formula  symmetry  system  functional  remark  result  expt.
trigonal ordered W₀.₅Mo₀.₅S₁.₅Se₀.₅  P3m1  Nb replacing W (Nb(W)), 1 in 4  r2SCAN+D3(BJ)  -  calculated widest band gap in the vicinity of the Fermi level 0.619 eV; calculated electronic gap between occupied and empty levels 0.000 eV  -
orthorhombic AgInS₂  Fdd2  Zn replacing Ag (Zn(Ag)), under -1% of biaxial strain in the (110) plane, 1 in 8  DFT (r2SCAN)  -  calculated widest band gap in the vicinity of the Fermi level 0.728 eV; calculated electronic gap between occupied and empty levels 0.000 eV  undoped AgInS2 (phase not stated): band gap 1.87 eV (approximate)
tetragonal ordered Hf₀.₇₅Zr₀.₂₅O₂  I4̄2m  neutral Hf-site vacancy (V(Hf)) (site 2 of 2), 24-atom cell  DFT (PBE)  -  calculated widest band gap in the vicinity of the Fermi level 3.747 eV; calculated electronic gap between occupied and empty levels 0.000 eV  -
tetragonal YInGa₂N₄  I4̄  Ca replacing Y (Ca(Y)), 1 in 4  hybrid DFT (HSE06)  -  calculated widest band gap in the vicinity of the Fermi level 1.521 eV; calculated electronic gap between occupied and empty levels 0.000 eV; total spin moment ms of the cell 1 μ_B; maximum local spin moment 0.177 μ_B  -
2H-WTe₂  -  -  HSE06@PBE  -  calculated widest band gap in the vicinity of the Fermi level 1.205 eV; calculated electronic gap between occupied and empty levels 1.205 eV  WTe2 (1T' monolayer, Pmn21): band gap 0.06 eV (monolayer, film, doped, ARPES)
tetragonal Cu₂ZnSnS₄  I4̄  Cl replacing S (Cl(S)), 25% Cl  DFT (r2SCAN)  -  calculated widest band gap in the vicinity of the Fermi level 1.391 eV; calculated electronic gap between occupied and empty levels 0.000 eV  -
ilmenite-type KSbO₃  -  -  HSE06@PBE  -  calculated widest band gap in the vicinity of the Fermi level 4.227 eV; calculated electronic gap between occupied and empty levels 4.227 eV  -
trigonal ordered Al₂.₅Ga₀.₅N₂P  P31m  Pb replacing Al (Pb(Al)) (3-fold site), 20% Pb  DFT (r2SCAN)  -  calculated widest band gap in the vicinity of the Fermi level 0.917 eV; calculated electronic gap between occupied and empty levels 0.000 eV  -
trigonal GeSi₅C₆  P3m1  B replacing C (B(C)) (site 5 of 6), 1 in 24  GFN1-xTB (tight binding)  -  calculated widest band gap in the vicinity of the Fermi level 1.752 eV; calculated electronic gap between occupied and empty levels 0.000 eV  -
luzonite Al₀.₂₅Ga₀.₇₅As  P4̄3m  Sn replacing Ga (Sn(Ga)), 1 in 12  DFT (PBEsol)  -  calculated widest band gap in the vicinity of the Fermi level 0.506 eV; calculated electronic gap between occupied and empty levels 0.000 eV  Al0.25Ga0.75As (alloy, F-43m): band gap 1.81 eV (film, 300 K, direct, reflectivity)
ScInN2  P-1  -  DFT (r2SCAN)  -  calculated widest band gap in the vicinity of the Fermi level 1.672 eV; calculated electronic gap between occupied and empty levels 1.672 eV  -
ordered GaTe₀.₅Se₀.₅  -  neutral Se-on-Ga antisite defect (Se(Ga)) (next to 1 Ga and 3 Te) in a sheet, 64-atom cell  PBE+D3  -  calculated widest band gap in the vicinity of the Fermi level 0.377 eV; calculated electronic gap between occupied and empty levels 0.000 eV  -
cubic ordered AlAs₀.₇₅P₀.₂₅  P4̄3m  -  DFT (PBEsol)  -  calculated widest band gap in the vicinity of the Fermi level 1.225 eV; calculated electronic gap between occupied and empty levels 1.225 eV  -
LiAlO2  P41212  Mg substituting for Li, 6.25% Mg  r2SCAN+D4  -  calculated widest band gap in the vicinity of the Fermi level 5.288 eV; calculated electronic gap between occupied and empty levels 0.000 eV  -
rhombohedral Sr₂Hf₇O₁₆  R3̄  -  HSE06@PBE  -  calculated widest band gap in the vicinity of the Fermi level 6.269 eV; calculated electronic gap between occupied and empty levels 6.269 eV  -
orthorhombic LaAgHf₂O₆  Pmn2₁  Cl replacing O (Cl(O)) (site 3 of 4), 1 in 24  r2SCAN+D3(BJ)-ATM  -  calculated widest band gap in the vicinity of the Fermi level 3.001 eV; calculated electronic gap between occupied and empty levels 0.000 eV  -
Ti2Pt2GeSi  R3m  B substituting for Si, 1 in 4  DFT (PBE)  -  calculated widest band gap in the vicinity of the Fermi level 0.875 eV; calculated electronic gap between occupied and empty levels 0.000 eV  -
YScO3  R32  N substituting for O (site 1 of 2), 1 in 18  DFT (r2SCAN)  -  calculated widest band gap in the vicinity of the Fermi level 2.573 eV; calculated electronic gap between occupied and empty levels 1.366 eV  YScO3 (phase not stated): band gap 5.8 eV (film, co-sputtered on Ge)
Al6InGeP6As2  P1  middle pair  RPBE  -  calculated widest band gap in the vicinity of the Fermi level 1.090 eV; calculated electronic gap between occupied and empty levels 0.000 eV  -
cristobalite-type BPO₄  I4̄  neutral P interstitial (Pᵢ), 30-atom cell  mBJ  -  calculated widest band gap in the vicinity of the Fermi level 4.655 eV; calculated electronic gap between occupied and empty levels 4.655 eV  -
B4 MgS  -  As replacing S (As(S)), 4.17% As  HSE06@PBE  -  calculated widest band gap in the vicinity of the Fermi level 2.235 eV; calculated electronic gap between occupied and empty levels 1.289 eV; total spin moment ms of the cell 1 μ_B; maximum local spin moment 0.242 μ_B  -
trigonal ordered AlTe₀.₅Se₀.₅  P3m1  -  hybrid DFT (HSE06)  -  calculated widest band gap in the vicinity of the Fermi level 1.678 eV; calculated electronic gap between occupied and empty levels 1.678 eV  -
tetragonal ordered CdSe₀.₅Te₀.₅  P4̄m2  under -2.4% of biaxial strain in the (001) plane  DFT (PBEsol)  -  calculated widest band gap in the vicinity of the Fermi level 0.343 eV; calculated electronic gap between occupied and empty levels 0.343 eV  -
rhombohedral NaBiTi₂O₆  R3  Sb replacing Ti (Sb(Ti)) (3-fold site), 1 in 8  HSEsol  -  calculated widest band gap in the vicinity of the Fermi level 3.315 eV; calculated electronic gap between occupied and empty levels 0.263 eV; total spin moment ms of the cell 1 μ_B; maximum local spin moment 0.176 μ_B  undoped Bi0.5Na0.5TiO3 (rhombohedral perovskite, R3c): band gap 3.07 eV (powder, UV-vis absorption)
tetragonal SrWO₄  I4₁/amd  -  r2SCANh  -  calculated widest band gap in the vicinity of the Fermi level 5.805 eV; calculated electronic gap between occupied and empty levels 5.805 eV  -
orthorhombic InSe  Pnnm  -  PBEsol+D3  doubtful: the k-points may have missed a band edge, or a crossing of bands  calculated widest band gap in the vicinity of the Fermi level 0.464 eV; calculated electronic gap between occupied and empty levels 0.464 eV  InSe (phase not stated): band gap 1.26 eV (direct)
orthorhombic InS  Pnnm  As replacing S (As(S)), 25% As  SCAN  -  calculated widest band gap in the vicinity of the Fermi level 0.247 eV; calculated electronic gap between occupied and empty levels 0.000 eV  undoped InS (β, orthorhombic, Pnnm): band gap 2.07 eV (indirect)
tetragonal SiC  I4̄m2  B replacing C (B(C)), under +1% of biaxial strain in the (001) plane, 1 in 16  PBEsol0  doubtful: the moment doesn't fit the electron count, so bands are partly filled on this k-mesh  calculated widest band gap in the vicinity of the Fermi level 1.457 eV; calculated electronic gap between occupied and empty levels 0.000 eV; total spin moment ms of the cell 0.752 μ_B; maximum local spin moment 0.117 μ_B  undoped SiC (6H, P63mc): band gap 3.02 eV (indirect)
tetragonal GaPO₄  I4̄  -  HSE06@PBE  -  calculated widest band gap in the vicinity of the Fermi level 6.547 eV; calculated electronic gap between occupied and empty levels 6.547 eV  GaPO4 (P3121): band gap 7.1 eV
Ga3Al3P5As  Pmm2  S substituting for P (site 1 of 3), 1 in 10  revPBE+D3(BJ)  -  calculated widest band gap in the vicinity of the Fermi level 1.175 eV; calculated electronic gap between occupied and empty levels 0.000 eV  -
monoclinic LaYTa₂O₈  P2  Cl replacing O (Cl(O)) (site 1 of 4), 6.25% Cl  HSE06@PBE  -  calculated widest band gap in the vicinity of the Fermi level 3.938 eV; calculated electronic gap between occupied and empty levels 1.716 eV; total spin moment ms of the cell 1 μ_B; maximum local spin moment 0.553 μ_B  -
wurtzite ZnS  P6₃mc  -  HSE06@PBE  -  calculated widest band gap in the vicinity of the Fermi level 3.477 eV; calculated electronic gap between occupied and empty levels 3.477 eV  band gap 3.91 eV (2H, 2 K, gap at Gamma)